Simulation summary

[DFT (PBEsol)] Ti2RuCu (P4mm): lattice constant a = 3.137 Å, lattice constant c = 5.717 Å, density = 7.686 g/cm³, mean distance to the nearest neighbour = 2.562 Å
[DFT (PBEsol)] MgCdZnO3 (Cm): lattice constant a = 11.10 Å, lattice constant b = 3.322 Å, lattice constant c = 4.722 Å, density = 5.264 g/cm³, mean distance to the nearest neighbour = 2.006 Å, β of the conventional cell = 115.1 °
[DFT (PBEsol)] Co3NiSi8 (Cmmm), +2% uniaxial strain along [010]: volume = 13 Å³ per atom
[HSE06@PBE] chalcopyrite magnesium silicon phosphide, uniaxial [001] strain of -0.8%: calculated band gap = 1.9 eV; vs lab value: unstrained MgSiP2 (chalcopyrite, I-42d): band gap = 2.34 eV (UV-vis-NIR transmittance)
[MACE-MPA-0+D3(BJ) (machine-learned potential)] magnesium metasilicate (MgSiO3) (R32): volume = 9 Å³ per atom; vs lab value: MgSiO3 (Pbca): volume = 10.41 Å³/atom (diffraction)
[DFT (PBE)] Co2Pd (I4/mmm): density of states within about 0.2 eV of the Fermi level = 0.908 states/eV per atom, mean Fermi velocity = 3.607 10⁵ m/s, spin polarisation near the Fermi level = -64.01 %, largest spin moment on one atom = 1.778 μB, Drude plasma energy (mean over directions) = 6.207 eV, Drude plasma energy (in the basal plane) = 6.601 eV
[PET-MAD-S 1.6 (machine-learned potential)] In8N7As (Cm), biaxial ε_∥ = +2%, (100) plane: energy relative to the unstrained cell = 8.468 meV/atom, mean in-plane stress, positive in tension = 3.879 GPa
[DFT (PBE)] CdZnO2 (R3m), biaxial ε_∥ = -1%, (11-20) plane: lattice constant a = 3.412 Å, lattice constant c = 17.05 Å, density = 6.014 g/cm³, mean distance to the nearest neighbour = 2.041 Å, shortest distance from Cd to its first shell of neighbours = 2.184 Å, longest distance from Cd to its first shell of neighbours = 2.219 Å
[PBE0@PBE] CsPbFBr2 (P4/mmm), -2.25% uniaxial strain along [110]: calculated smallest direct gap = 2.923 eV
[DFT (PBE)] In2GaBi3 (P3m1): formation energy = 0.0 eV per atom
[PBE0@PBE] alpha-cristobalite silica, uniaxial [100] strain of -1.2%: calculated band gap = 8.2 eV; vs lab value: unstrained SiO2 (quartz, P3121): band gap = 9.0 eV (approximate)
[DFT-LDA] boron nitride (BN) (P-6m2), biaxial ε_∥ = -1.5%, (0001) plane: energy relative to the unstrained cell = 14.85 meV/atom, mean in-plane stress, positive in tension = -18.68 GPa